orthorhombic SnW12Mo11O48 in Cmmm, #65 / r2SCAN+U / bulk modulus B: 231 GPa
CsCl-type GdZn, (110)-oriented surface / DFT (r2SCAN) (remark: on (110), with the saddle 0.53 eV below the gas) / H2O dissociation barrier starting from the gas-phase molecule at the r2SCAN level: 0.00 eV
tetragonal EuPd2Si2 in I4/mmm, #139 / DFT (r2SCAN) / heat of formation: -0.9 eV/atom
rhombohedral LaIr3 in R-3m, #166 / DFT (r2SCAN) / magnetization M: 0.0 μB/atom
orthorhombic Ti4GaN2 in Cmcm, #63, pH: 1 / a Pourbaix diagram (r2SCAN, with tabulated energies of ions and oxides) / Gibbs free energy relative to the stable Pourbaix phases at 0.3 V and pH 1: 2.50 eV/atom / fraction of atoms, not counting oxygen and hydrogen, that pass into solution or the gas phase at pH 1 and a potential of 0.3 V: 100 % / V(O-containing solid products)/V(parent) at pH 1, E = 0.3 V: 0.0
tetragonal TaNb4Sb4 in I4/m, #87 / DFT (r2SCAN) / rigidity modulus: 56 GPa / Young modulus: 143 GPa
monoclinic UCCl in C2/m, #12 / r2SCAN+rVV10 / calculated density: 7.93 g/cc / energy relative to competing phases: -23 meV per atom / cohesive energy (E_coh): 6.22 eV/atom / electronic DOS g(EF): 0.07 per eV per atom
SrHg2In2 in I4/mmm / r2SCAN+rVV10 / rigidity modulus: 20 GPa / Young modulus: 54 GPa
monoclinic BiS2 in C2/m, #12 / hybrid DFT (HSE06) / calculated direct gap Eg^dir: 1.91 eV
K2AsP2 in Fmmm / hybrid DFT (HSE06) / calculated direct gap Eg^dir: 1.12 eV
ThMn2Si2 in I4/mmm / DFT (r2SCAN) / elongation of the Wulff polyhedron: 1 / flatness of the crystal's equilibrium form: 1.21 / weighted surface energy of the Wulff shape: 1.51 J/m² / E_f of a 5 nm nanoparticle: -0.420 eV/atom / equilibrium morphology sphericity: 0.92
tetragonal ordered In0.5Al0.5P in I-42d, #122, face: (1 0 2) / a search for surface states (r2SCAN) / calculated part of the energy gap Eg taken up by surface states: 0.39 eV / calculated band gap narrowing due to occupied surface states: 0.00 eV / calculated extent of unoccupied surface states into the band gap: 0.39 eV
K3As2Te4 in P21/c / a fit to the RPA's screening (on r2SCAN's bands) / screening wave vector: 1.06 Å⁻¹
tetragonal YPt3P in P4mm, #99 / DFT (r2SCAN) / rigidity modulus: 72 GPa / Young modulus: 191 GPa
cubic Ni2C6P2O9 in P-43m, #215 / an optimally tuned hybrid (PBE-based) / min. direct gap minus Eg (optimally tuned hybrid DFT): 0.00 eV / optimally tuned αSR: 18.2 % / WF spread Ω for the orbital used to tune the hybrid: 2.74 Å²
monoclinic Mg3Au6In in P2_1/m, #11, (10-1)-oriented surface / DFT (PBEsol) / E_vac − EF: 4.6 eV
CrPt2 in I4/mmm, no spin / DFT (r2SCAN) / atomic volume: 14 A^3/atom
ScGa7N8 in Cm, (023) surface / r2SCAN+rVV10 / surface energy γ: 2.0 J/m²
rhombohedral AgAsSe2 in R-3m, #166 / DFT (r2SCAN) / heat of formation: -0.1 eV/atom; vs measured: AgAsSe2 (phase not stated): formation enthalpy -54.4 kJ/mol (298 K, EMF)
Zr3Si2 in P4/mbm / DFT (r2SCAN) / elongation of the Wulff polyhedron: 1 / flatness of the crystal's equilibrium form: 1.03 / weighted surface energy of the Wulff shape: 2.037 J/m² / E_f of a 5 nm nanoparticle: -0.632 eV/atom / equilibrium morphology sphericity: 0.96
Mo3NiB3 in Cmcm / DFT (r2SCAN) / atomic volume: 10 A^3/atom
orthorhombic Ce3CuSi2 in Pnma, #62 / r2SCAN+rVV10 / atomic volume: 22 A^3/atom
HfPd9Sn2 in P4/mmm / DFT (r2SCAN) / atomic volume: 16 A^3/atom
orthorhombic Ba2VN3 in Cmce, #64 / DFT (r2SCAN) / calculated direct gap Eg^dir: 1.78 eV